Calculated properties

TlPbI$_3$ (thallium lead triiodide) (Pm-3m, no. 221) by GGA-PBE → volume 51.1 Å³/atom [observed: TlPbI3 (Cmcm): volume = 40.81 Å³/atom (diffraction)]